orthorhombic In2TeS4 (Pmma) was studied in HSE06, where its calculated minimum direct band gap equals 1.39 eV and its calculated band gap with SOC equals 1.38 eV.
orthorhombic La2Ti2O7 (Cmc21) was studied in HSE06, where its calculated minimum direct band gap equals 4.62 eV and its calculated band gap with SOC equals 4.45 eV. Experiment gives La2Ti2O7 (P21) an optical gap of 4.05 eV (from a Tauc plot, at an unstated temperature, by diffuse reflectance, on a powder) and an optical gap of 4.0 eV.
Within HSE06, orthorhombic perovskite NdInO3 (remark: 4f levels left out) is found to have a calculated minimum direct band gap of 4.24 eV and a calculated band gap with SOC of 4.23 eV. Experimentally, it has an optical gap of 4.13 eV (powder, diffuse reflectance).
monoclinic CdSnBr4 (C2/m) was studied in HSE06, where its calculated minimum direct band gap equals 3.42 eV.
Within HSE06, ScInS3 (Cmc21) is found to have a calculated minimum direct band gap of 2.88 eV and a calculated band gap with SOC of 2.79 eV.
rhombohedral BaNi2(AsO4)2 (R-3) was studied in r2SCAN, where its calculated minimum direct band gap equals 3.10 eV.
Within HSE06, CdAsP (Pna21) is found to have a calculated minimum direct band gap of 2.20 eV.
spinel CdAl2O4 (Fd-3m) was studied in HSE06, where its calculated minimum direct band gap equals 4.48 eV.
Within r2SCAN, rhombohedral CuInAl4S8 (R3m) is found to have a calculated minimum direct band gap of 1.34 eV.
Within HSE06, zircon-type ScAsO4 is found to have a calculated minimum direct band gap of 6.00 eV and a calculated band gap with SOC of 6.00 eV.
Cu2BeSnSe4 (I-4) was studied in HSE06, where its calculated minimum direct band gap equals 1.23 eV and its calculated band gap with SOC equals 1.14 eV.
monoclinic Ca2(O2)F2 (C2/m) was studied in HSE06, where its calculated minimum direct band gap equals 6.31 eV.